Computed values

According to HSE, Ca3In3Si2TaO14 [P321] (on the lattice of Ca3Ga3Si2TaO14) has a calculated direct band gap of 5.090 eV.
At the AM05 level, Y3AlO6 [R3] (at 3 GPa) shows a calculated direct band gap of 4.751 eV.
At the r2SCAN+rVV10 level, GaGeTe3 [P-31m, #162] shows a calculated direct band gap of 0.413 eV.
At the GW (G0W0 from r2SCAN) level, CdZn3Se3Te [Imm2, #44] shows a calculated direct band gap of 1.637 eV.
According to PBEsol0, TiSn3S8 (titanium tin sulfide) [R-3m, #166] ((11-20) plane strained biaxially by +1%) has a calculated direct band gap of 2.118 eV.
According to M11, ScGe2SbTe5 [P3m1, #156] ((0001) plane strained biaxially by +1%) has a calculated direct band gap of 3.849 eV.
At the DFT-LDA level, Mg2PbZnTe4 (magnesium lead zinc telluride) [Cm, #8] (fixed Mg2CdZnTe4 cell) shows a calculated direct band gap of 1.109 eV.
According to HSE, MgPbHg2Te4 (magnesium lead mercury telluride) [I-42m, #121] (fixed MgCdHg2Te4 cell) has a calculated direct band gap of 1.700 eV.
At the DSH level, Ga5Al3Se7S [P3m1, #156] (under 1 GPa) shows a calculated direct band gap of 2.200 eV.
According to r2SCANh, Sn3O4 (tin oxide) [Pbam, #55] has a calculated direct band gap of 1.837 eV.
At the HSE level, SrGeP2O8 [C2/m, #12] ((001) plane strained biaxially by -2.4%) shows a calculated direct band gap of 6.873 eV and a median photon energy of the optical transitions of 14.79 eV.
When SrTa2O6 (orthorhombic, Pnma) is measured, the band gap is 4.4 eV. According to GGA-PBEsol, SrTa2O6 (strontium tantalum oxide) [P4/mmm, #123] has a calculated direct band gap of 2.678 eV.
According to mTASK, InAl3As3P [Amm2, #38] ([100]–[001] shear strain: +1.5%) has a calculated direct band gap of 2.351 eV.
According to DSH, Sr5Bi2OTe [P4/mmm] (on the lattice of Sr5Bi2OSe) has a calculated direct band gap of 1.354 eV.
According to GW (G0W0 from PBE), MgHCl [P63/mmc, #194] ((11-20) plane strained biaxially by +2.25%) has a calculated direct band gap of 5.424 eV.
At the DD-r2SCANH+SOC level, SiHF3 [P63] (at 2 GPa) shows a calculated direct band gap of 14.53 eV.
At the HSE06+D3(BJ) level, ScOI [Pmmn, #59] shows a calculated direct band gap of 3.420 eV and a m_h* (harmonic average over directions) of 0.848 m0.
As measured, unstrained SiO2 (P42/mnm) has an optical gap of 8.75 eV (single crystal, 290 K, optical absorption threshold). At the DFT-LDA level, SiO2 [P21/c, #14] ((001) plane strained biaxially by -2%) shows a calculated direct band gap of 5.612 eV.
At the evGW@r2SCAN level, C6H4F8N2O6 [P-1] (+1.6% biaxial strain in the (100) plane) shows a calculated direct band gap of 10.57 eV.
According to evGW0@PBEsol, ordered In0.25Al0.75P [Amm2, #38] ((100) plane strained biaxially by +2%) has a calculated direct band gap of 1.986 eV.
According to sX-LDA, Cs2SiF6 [Fm-3m, #225] has a calculated direct band gap of 9.307 eV.
Measurements on unstrained CdTiO3 (Pnma) find a band gap of 2.8 eV (powder, diffuse reflectance). At the HSE level, CdTiO3 [Pnma] (-0.8% uniaxial strain along [001]) shows a calculated direct band gap of 3.705 eV and a median photon energy of the optical transitions of 6.953 eV.
At the HSE level, Cd2HgSe3 (cadmium mercury selenide) [P3m1, #156] (fixed Cd2HgS3 cell) shows a calculated direct band gap of 0.713 eV.
According to GGA-PBEsol, SrP2PtO6 [R-3, #148] (fixed SrB2PtO6 cell) has a calculated direct band gap of 1.640 eV.
At the DSH level, YLuH2O2S2 [Pm, #6] shows a calculated direct band gap of 5.022 eV and a median photon energy of the optical transitions of 8.972 eV.
At the optB88-vdW level, CuAgSb2Se4 [Pmn21] shows a calculated direct band gap of 0.600 eV.
At the vdW-DF3-opt2 level, Cs2Rb2AuBr2Cl [P2/m, #10] shows a calculated direct band gap of 3.438 eV.
In the lab, Lu2Si2O7 (C2/m) shows an optical gap of 7.15 eV (10 K, exciton peak in synchrotron VUV luminescence excitation). According to r2SCAN+rVV10+SOC, β-Lu2Si2O7 has a calculated direct band gap of 5.123 eV.
At the HLE17 level, PSF3 [Pmn21, #31] (under 4 GPa) shows a calculated direct band gap of 5.329 eV.
In experiments on unstrained WS2 (3R, R3m), the smallest direct gap is 2.06 eV (77 K, A exciton transition energy, exciton binding not added). According to GFN1-xTB (tight binding), rhombohedral WS2 ([1-100]–[11-20] shear strain: +3%) has a calculated direct band gap of 2.001 eV.
At the HSE level, ordered GeS0.2Te0.8 [R-3m, #166] shows a calculated direct band gap of 0.430 eV and a median photon energy of the optical transitions of 1.707 eV.
At the rVV10 level, C28H30O2S2 [P-1, #2] (under 2 GPa) (remark: doubtful: the cell isn't fully relaxed) shows a calculated direct band gap of 0.600 eV.